First-principles data

When monoclinic Ti2Hf [C2/m] (uniaxial [001] strain of -2.4%) is calculated with PBE, the volume per atom is 19.0 Å3/atom. Experimentally, Co3Ta (R-3m) has a volume of 12.21 Å³/atom (diffraction). We ran PET-OMAD-S (machine-learned potential) on rhombohedral Co3Ta [R-3m] and found that its volume per atom is 11.5 Å3/atom. We ran r2SCAN+rVV10 on tetragonal TiNaO3 [P4mm] and found that its volume per atom is 12.8 Å3/atom. In the lab, LaGaO3 (R-3c) shows a volume of 11.91 Å³/atom (diffraction). We ran MACE-MPA-0 (machine-learned potential) on rhombohedral lanthanum gallate [R-3c] and found that its volume per atom is 12.1 Å3/atom. When tetragonal ordered W0.5Mo0.5O3 [P4mm] is calculated with WC, the volume per atom is 14.0 Å3/atom. We ran PBEsol on monoclinic BiP6 [C2/m] and found that its volume per atom is 18.4 Å3/atom. We ran PBEsol on tetragonal barium iron tantalate (Ba2FeTaO6) [P4/mmm] (pressurized to 9 GPa) and found that its volume per atom is 12.3 Å3/atom. We ran MACE-MPA-0 (machine-learned potential) on tetragonal SnInCu6 [P4/mmm] and found that its volume per atom is 14.4 Å3/atom. When SiS2 (I-42d) is measured, the volume is 21.34 Å³/atom (diffraction). We ran PBE+D3(BJ) on CdI2-type silicon disulfide and found that its volume per atom is 17.7 Å3/atom. We ran PBE on tetragonal NbHfPb2O6 [P4/mmm] (pressurized to 5 GPa) and found that its volume per atom is 13.6 Å3/atom. Experimentally, unstrained WB (I41/amd) has a volume of 10.27 Å³/atom (diffraction). We ran PBE on β-tungsten monoboride (uniaxial [001] strain of -0.75%) and found that its volume per atom is 10.5 Å3/atom. When N-melilite La2Si3N4O3 is calculated with r²SCAN, the volume per atom is 13.0 Å3/atom.